Computed values

Compound, Symmetry, System, Functional, Calculated direct band gap [eV], measured
WPbO4, P213, on the lattice of WSnO4, AM05, 4.424, unstrained WPbO4 (I41/a): band gap 4.7 eV (thermoluminescence and photocurrent)
MgZn2Cl6, C2/m, -0.75% biaxial strain in the (001) plane, rVV10, 4.021, -
TeAsBr, P3m1, -, evGW0@r2SCAN, 1.780, -
C4H7BrINS2, Cc, at 6 GPa, DSH, 4.177, -